According to r2SCAN, a (001) slab of PbO (#74) has a surface energy of 0.19 J/m².
At the r2SCAN level, BaTa₂O₆ (#55) shows a static dielectric constant of 41.9. Measurements on BaTa2O6 (phase not stated) find a static permittivity of 22 (film, sputtered).
According to r2SCAN, TiW₂N₄ (#58) has a bulk modulus of 282 GPa.
At the r2SCAN level, Sc₃Zr₆C₈ (#164) shows a shear modulus of 86 GPa and a Young's modulus of 217 GPa.
According to AMSET (on r2SCAN's bands), Ga₂AlN₃ (#36) (wavelength: 266, thickness: 1000, diameter: 30, bias: 2, gap: HSE06, bands: semilocal) has a mobility of electrons in the photodiode of 1083.5 cm²/(V s) and a mobility of holes in the photodiode of 76.9 cm²/(V s).
According to r2SCAN, a (10-11) slab of Ag₁₆AuTa₁₅O₄₈ (#148) (remark: may be polar) has a surface energy of 1.11 J/m².
At the r2SCAN level, RbLa₄As₂Te₃ (#194) shows a formation energy of -1.81 eV per atom.
According to r2SCAN+rVV10, Ta₉S (#123) has a formation energy of -0.20 eV per atom.
According to HSE06, as a correction to r2SCAN+rVV10, a (10-10) slab of wurtzite CuCl (remark: a learned potential puts a cut that couldn't be used 0.13 J/m² lower) has an ionisation energy by HSE06 at the most stable face of 6.32 eV and an electron affinity by HSE06 of 3.83 eV.
According to r2SCAN+rVV10, RbLa₄InTe₄ (#10) has a volume of 36.8 Å³ per atom.
At the HSE06 level, MgAl6GeP8 (Pmn21) shows a calculated band gap with spin-orbit coupling of 2.07 eV.
According to r2SCAN, Sn₃GeO₈ (#3) has a formation energy of -1.81 eV per atom.
According to HSE06, zircon-type HoAsO₄ has a volume of 12.9 Å³ per atom.
At the r2SCAN level, a (010) slab of Er₆Cu₂Al (#71) shows a surface energy of 1.34 J/m².
According to r2SCAN, Hf3O (P6322) has a magnetic moment of 0.00 μB per atom.
At the HSE06 level, Be4TeSe3 (Pmn21) shows a calculated band gap of 3.70 eV.
At the r2SCAN level, NiZnP (#129) shows a magnetic moment of 0.00 μB per atom.
At the the study of a defect in DD-RSH-CAM (with r2SCAN's lattice and size correction) level, the S vacancy in Pb₃As₂S₈ (#167) shows a defect's donor level by DD-RSH-CAM, below the conduction-band bottom of 1.82 eV and a distance of the S vacancy's deepest level from a band edge, by DD-RSH-CAM of 1.01 eV.
According to r2SCAN, hexagonal YAlO₃ has a shear modulus of 90 GPa and a Young's modulus of 233 GPa.
At the r2SCAN level, a (102) slab of Y₂BiO₂ (#139) shows a work function of 3.58 eV.
According to r2SCAN, LaInSbN (#160) has a shear modulus of 35 GPa and a Young's modulus of 90 GPa.
According to HSE06+TS (on r2SCAN+U+rVV10's structures, with its gain from restacking), Ag3Co3MnO8 (P2/m) (scheme: MBD-FI, parts: layers) has an exfoliation energy in HSE06+TS of 56.3 meV/Å².
According to LDA, Ti₁₃Se₁₂S₁₄ (#164) has a volume of 18.3 Å³ per atom.
At the a learned potential, on a structure that the potential relaxed and DFT didn't level, In₂HfO₂ (#166) shows a volume by a learned potential, on a structure that it relaxed and DFT didn't of 20.69 Å³ per atom, a formation energy by a learned potential, on a structure that it relaxed and DFT didn't of -2.056 eV per atom and an energy above rivals by a learned potential, on a structure that it relaxed and DFT didn't of 288 meV per atom.
At the r2SCAN+rVV10 level, SrCaBi6 (Fm-3m) shows a magnetic moment of 0.00 μB per atom.
At the r2SCAN+U level, a (130) slab of CuNi₄O₅ (#58) shows a surface energy of 1.10 J/m².
According to the study of a defect (r2SCAN+rVV10, against HSE06's band edges, with one trapped carrier's self-interaction removed), substitutional S on the Cl site in Tl₃CdICl₄ (#12) has a defect's formation energy in mid-gap, under the growth that favours it of 0.15 eV.
At the BEEF-vdW against the same mixture relaxed again level, W7Re2B4C7 (P-6m2) (compare: mixture) shows an energy in BEEF-vdW above the mixture of its competing phases of 43 meV per atom.
At the r2SCAN level, a (11-22) slab of MnGe (#194) shows a surface energy of 1.29 J/m².
According to r2SCAN, Mg₈Zn₃GaSe₁₂ (#8) has a density of 3.84 g/cm³, an energy above competing phases of 60 meV/atom and a cohesive energy of 3.33 eV/atom.
At the r2SCAN level, YZr4N6 (Cmcm) shows a shear modulus of 127 GPa and a Young's modulus of 320 GPa.
According to r2SCAN, CaO (without spin polarization) has a volume of 13.8 Å³ per atom. Experiment gives CaO (Fm-3m) a volume of 13.92 Å³/atom (300 K, diffraction).